Computed values

With PBEsol, we obtain for TiNb3C4 (Pm-3m, No. 221) a volume of 11 Å3/atom.
With LDA, we obtain for anti-CdI2-type Ta2C a frequency of the lowest Γ-point optical mode (negative values denote imaginary frequencies) of 130.8 1/cm.
Calculations on cubic SrF2 (Fm-3m) (at 12 GPa) with GW (G0W0@PBE) yield a calculated minimum direct energy gap of 10.97 eV.
With r2SCAN, we obtain for rock-salt ScAs (Fm-3m) (+1.2% biaxial strain in the (001) plane) a calculated E_gap of 0.0 eV. In the lab, unstrained ScAs (Fm-3m) shows a band gap of 0 eV (metallic, no gap).
With PBEsol, we obtain for chalcopyrite CuTlTe2 a calculated E_gap of 0.0 eV. Experimentally, CuTlTe2 (phase not stated) has a band gap of 0.9 eV.
Calculations on InAl2P2As (I-4m2, No. 119) with PBEsol (remark: doubtful) yield a me* of 0.33 mₑ.
Calculations on Pb2TeSe (P4/mmm, No. 123) with PET-OMAD-S (machine-learned potential) (remark: doubtful: the cell and its end members may not have kept one structure) yield a mixing energy relative to PbSe and PbTe in the Fm-3m structure of 29.93 meV per atom.
Calculations on 2H-ZnS (external pressure of 2.5 GPa) with LDA yield a volume of 18 Å3/atom. In the lab, ZnS (P63mc) at ambient pressure shows a volume of 19.81 Å³/atom (diffraction).
Calculations on YHg (Pm-3m) with PBEsol yield a Hill-averaged Poisson ratio of 0.324, a polycrystalline longitudinal sound velocity of 3.424 km s⁻¹, a polycrystalline transverse sound velocity of 1.748 km s⁻¹ and a Debye temperature from elastic wave velocities of 200.4 K.
Calculations on TaNbN2 (P-6m2, No. 187) (m/n superlattice, m = 2, n = 2) with r2SCAN yield a mass density of 11.59 g cm⁻³, a mean nearest-neighbour (NN) spacing of 2.223 angstrom, an a of 2.944 angstrom, a c-axis lattice parameter of 11.53 angstrom, an average distance from Ta to its 6 nearest neighbors of 2.224 angstrom and an average distance from Nb to its 6 nearest neighbors of 2.233 angstrom.
With revPBE, we obtain for nickeline (NiAs) (P63/mmc) (-2% biaxial strain in the (0001) plane) a volume of 15 Å3/atom. In experiments on unstrained NiAs (P63/mmc), the volume is 14.07 Å³/atom (diffraction).
With PET-OMAD-S (machine-learned potential), we obtain for marcasite FeTe2 (remark: without LO-TO splitting) an ω_max(Γ) of 263 1/cm.